Calculated properties

Within DD-r2SCANH with spin-orbit coupling, α-Sr3(PO4)2 (space group R-3m) is found to have an E$_{g}$^dir − E$_{g}$ (DD-r2SCANH) of 0.16 eV.

Cr$_{2}$Se$_{4}$Sr (space group Imma) was studied in DFT-r2SCAN, where its maximum local magnetic moment equals 3.07 μB, its magnetisation μ$_{0M}$ equals 0.42 T and its E(lowest non-FM order) − E(FM) equals 31 meV per magnetic atom.

Within DFT-r2SCAN, CoFeGd$_{2}$I (space group P6$_{3}$/mmc) is found to have an enthalpy of formation of -0.5 eV/atom.

As measured, N2O2Si2Sr (P1) has a band gap of 5.88 eV. Within r2SCAN+rVV10, N$_{2}$O$_{2}$Si$_{2}$Sr (space group Cmc2$_{1}$) is found to have a computed E$_{g}$ of 4.3 eV.

In experiments on HZr (P42/mmc), the volume is 13.01 Å³/atom (diffraction). HZr (space group R-3m) was studied in DFT-r2SCAN, where its atomic volume equals 13 Å³ per atom.

Ag$_{3}$F$_{8}$ (space group P-1) was studied in DFT-r2SCAN (remark: the magnetic order is undecided), where its maximum local magnetic moment equals 0.54 μB, its magnetisation μ$_{0M}$ equals 0.07 T and its E(lowest non-FM order) − E(FM) equals 0.0 meV per magnetic atom.

Within r2SCAN+rVV10, KFeSe2 (space group I-42d) is found to have an enthalpy of formation of -0.8 eV/atom.

Within r2SCAN+rVV10, C$_{2}$HoLiN$_{4}$ (space group Pnnm) is found to have a density ρ of 4.16 g cm⁻³.

V3MnN (space group Pm-3m) was studied in DFT-r2SCAN, where its total magnetic moment per atom equals 0.1 μB/atom.

Within DFT-r2SCAN, Au$_{7}$IP$_{10}$ (space group P-62m) is found to have a density ρ of 7.96 g cm⁻³, a formation energy with respect to competing phases of 15 meV atom⁻¹ and an atomisation energy per atom of 3.46 eV/atom.

RbLi2SbS4 (space group I-42m) was studied in DFT-PBEsol, where its atomic volume equals 24 Å³ per atom.

Within DFT-r2SCAN, CaFe$_{2}$Ge$_{2}$ (space group I4/mmm) is found to have a density ρ of 5.79 g cm⁻³, a formation energy with respect to competing phases of 64 meV atom⁻¹, an atomisation energy per atom of 4.12 eV/atom and a total density of states (TDOS) at E$_{F}$ of 0.65 per eV per atom.

Within DFT-r2SCAN, CuLi$_{4}$O$_{6}$Te (space group C2/m) is found to have a maximum local magnetic moment of 0.65 μB, a magnetisation μ$_{0M}$ of 0.00 T and an E(lowest non-FM order) − E(FM) of -25.1 meV per magnetic atom.

Ca$_{3}$Cl$_{9}$Sb (space group Pm-3m) was studied in DD-RSH-CAM with spin-orbit coupling, where its computed E$_{g}$ equals 4.0 eV.

Within DFT-r2SCAN, B$_{6}$CeCrFe (space group Imm2) is found to have a maximum local magnetic moment of 1.61 μB, a magnetisation μ$_{0M}$ of 0.00 T, a magnitude of the spin polarization at the Fermi level of 0.0 % and an E(lowest non-FM order) − E(FM) of -11 meV per magnetic atom.

GdAuAl3 (space group I4mm) was studied in DFT-r2SCAN, where its computed E$_{g}$ equals 0.0 eV.

As$_{4}$Fe$_{3}$NiSr$_{2}$ (space group P-1) was studied in DFT-r2SCAN, where its atomic volume equals 20 Å³ per atom.

Al$_{3}$Cu$_{3}$Si$_{2}$Ta$_{4}$ (space group Amm2) was studied in DFT-PBE, where its atomic volume equals 14 Å³ per atom.

CsNiTiOF5 (space group Imma) was studied in r2SCAN+U, where its atomic volume equals 15 Å³ per atom.

Within DFT-r2SCAN, CoS$_{2}$Zn (space group P3m1) is found to have a total magnetic moment per atom of 0.0 μB/atom.

Pa2NiSbP (space group P63/mmc) was studied in DFT-r2SCAN, where its total magnetic moment per atom equals 0.0 μB/atom.

Within DFT-r2SCAN, Hf2W3Al (space group R-3m) is found to have an atomic volume of 18 Å³ per atom.

BrEu$_{2}$F$_{2}$I (space group Pmma) was studied in r2SCAN+rVV10, where its maximum local magnetic moment equals 6.77 μB, its magnetisation μ$_{0M}$ equals 1.15 T and its E(lowest non-FM order) − E(FM) equals 0.0 meV per magnetic atom.

Within DFT-r2SCAN, PdAuHg (space group P4mm) is found to have an atomic volume of 18 Å³ per atom.

Experimentally, PbSe (Fm-3m) has a density of 8.15 g/cm³ (300 K) and a cohesive energy of 523 kJ/mol, or 2.71 eV per atom (heats of formation). B1 PbSe was studied in r2SCAN+rVV10, where its density ρ equals 8.21 g cm⁻³, its formation energy with respect to competing phases equals -357 meV atom⁻¹ and its atomisation energy per atom equals 3.57 eV/atom.

When AgGaS2 (I-42d) is measured, the formation enthalpy is -302.8 kJ/mol (298 K, EMF). tetragonal AgGaS$_{2}$ was studied in vdW-DF3-opt2, where its enthalpy of formation equals -0.5 eV/atom.

Within DFT-r2SCAN, Cu$_{4}$KMgO$_{13}$V$_{3}$ (space group P2$_{1}$/m) is found to have a first-step weight loss due to O$_{2}$ release of 8.3 %.

Within r2SCAN+rVV10, MgRuSe2 (space group P-3m1) is found to have an atomic volume of 18 Å³ per atom.

CePt (space group Cmcm) was studied in DFT-PBE, where its total magnetic moment per atom equals 0.3 μB/atom.

Within r2SCAN+rVV10, ClF$_{5}$Fe$_{2}$ (space group Imm2) is found to have a total magnetic moment per atom of 0.0 μB/atom.

LaBi2O4I (space group P4/mmm) was studied in r2SCAN+rVV10, where its density ρ equals 8.05 g cm⁻³, its formation energy with respect to competing phases equals -74 meV atom⁻¹ and its atomisation energy per atom equals 4.88 eV/atom.

IrPb (space group P6/mmm) was studied in DFT-r2SCAN, where its B$_{0}$ equals 144 GPa.